First-principles data

ZrCuSn2 in #129 | PET-OMat-S (machine-learned potential) | cell volume per atom 20.4 Å³/atom
Cd2HgS2Se in P3m1, +1.6% biaxial strain in the (0001) plane | r2SCAN meta-GGA | strain energy 3.585 meV atom⁻¹ | mean in-plane stress σ_∥ (positive = tensile) 1.436 GPa
MoTe4Br, freestanding sheet, uniaxially strained in-plane by +1%, normal to a shortest lattice vector | r2SCAN meta-GGA | lowest zone-center optical phonon frequency (negative if imaginary) 12.34 cm-1
ordered PtS1.25Te0.5Se0.25, freestanding sheet | DFT (PBE) (remark: doubtful) | VBM depth below vacuum 5.07 eV
Sc2Se2Te, freestanding sheet, under an in-plane biaxial strain of +1.2% | PBE+SOC | electron affinity (EA) 4.56 eV
CO2 in #5, (001) plane strained biaxially by -4.5% | PET-MAD-S 1.6+D3(BJ) (machine-learned potential) | cell volume per atom 8.5 Å³/atom [observed: unstrained CO2 (Pa-3): volume 14.82 Å³/atom (150 K, diffraction)]
SnSi5C2 in Cm, +1.5% biaxial strain in the (001) plane | GFN1-xTB (tight binding) | cell volume per atom 17.4 Å³/atom
PtNiAl2 in Pmn21, -3% biaxial strain in the (100) plane, other dimensions held | DFT (PBEsol) | calculated energy gap 0.00 eV
L12 Fe3Ga, (001) plane strained biaxially by -0.75% | DFT (PBEsol) | density of states N(E) averaged over approximately E_F ± 0.2 eV 0.522 states/eV per atom | average v_F 2.628 10⁵ m/s | spin polarisation near the Fermi level -9.78 % | largest on-site spin moment 2.304 μB | strain energy 0.595 meV atom⁻¹ | mean in-plane stress σ_∥ (positive = tensile) -0.986 GPa [observed: unstrained Fe3Ga (Fm-3m): ordered moment 1.7 μB (for Fe)]
TaNb4CrN6 in #156 | MS2 | density of states N(E) averaged over approximately E_F ± 0.4 eV 0.284 states/eV per atom
Sn2Ge3 in Cm, +2.25% biaxial strain in the (001) plane | r2SCAN meta-GGA | cell volume per atom 28.3 Å³/atom
β-LiAl in Fd-3m | DFT (PBE) | density of states N(E) averaged over approximately E_F ± 0.2 eV 0.183 states/eV per atom | average v_F 5.420 10⁵ m/s
ordered Hf0.25Ti0.75O2 in #8, under biaxial strain of -1.5% in the (100) plane, other dimensions fixed | DFT (PBEsol) | calculated direct band gap 2.985 eV
Hf2RuNi in P4/mmm | DFT (PBEsol) | cell volume per atom 16.0 Å³/atom
CaCdS2O8 in #38, +1.2% axial strain in the [100] direction | DFT (PBEsol) (remark: doubtful) | directional harmonic mean hole mass ⟨1/m_h*⟩⁻¹ 3.402 m₀
3R-CuAlO2 | MACE-MPA-0 (machine-learned potential) | energy relative to the R3m phase -413.8 meV atom⁻¹
RuAgO3 in #227, +0.5% axial strain in the [111] direction | DFT-LDA | unit-cell parameter a 9.894 Å | density ρ 7.048 g/cc | mean NN distance 2.012 Å | smallest first-neighbour distance of ruthenium 1.900 Å | longest center-to-vertex distance in the Ru coordination polyhedron 1.907 Å | avg. transverse strain ε_T -0.143 %
Cs2MnS2 in Ibam | WC | largest on-site spin moment 4.107 μB
Ge4SSe3 in Pm, -0.75% uniaxial strain along [010] | rev-vdW-DF2 | longest center-to-vertex distance in the Ge coordination polyhedron 2.607 Å | avg. transverse strain ε_T 0.320 %
HfSiC2 in #160, +1.5% axial strain in the [1-100] direction | DFT (PBE) | calculated energy gap 1.19 eV
ordered Hf0.5Zr0.5N in #187, (0001) plane strained biaxially by -3% | DFT (PBEsol) | density of states N(E) averaged over approximately E_F ± 0.2 eV 0.285 states/eV per atom | strain energy 41.91 meV atom⁻¹ | mean in-plane stress σ_∥ (positive = tensile) -19.67 GPa
Cr2MoO9 in #123 | PET-OMat-S (machine-learned potential) | lowest zone-center optical phonon frequency (negative if imaginary) -286.5 cm-1
ordered Cd0.5Zn0.5O in #156, (0001) plane strained biaxially by -0.75% | DFT-LDA | strain energy 0.687 meV atom⁻¹ | mean in-plane stress σ_∥ (positive = tensile) -1.159 GPa
ordered Ca0.5Sr0.5PtO3 in #187 | r2SCAN meta-GGA | CBM effective mass 0.89 m₀